Formula; Space group; Theory; Result; measured
LiCaBO3; P-62m, #189; DFT-r2SCAN; V/N 11.6 Å³/atom; LiCaBO3 (Pbca): volume 10.30 Å³/atom (diffraction)
YFe2AsF4; C2/m, #12; r²SCAN+U; "maximum magnetic moment on an individual atom 3.17 μB; magnetisation μ0M 0.00 T; energy gain of the FM state over the most stable alternative spin configuration -110 meV per magnetic atom"; -
CsFe2TeSe2; Cmcm, #63; r²SCANh; "maximum magnetic moment on an individual atom 3.42 μB; magnetisation μ0M 0.00 T; energy gain of the FM state over the most stable alternative spin configuration -356 meV per magnetic atom"; -
SrEuMgNbO6; Cm; DFT-r2SCAN; V/N 12.4 Å³/atom; -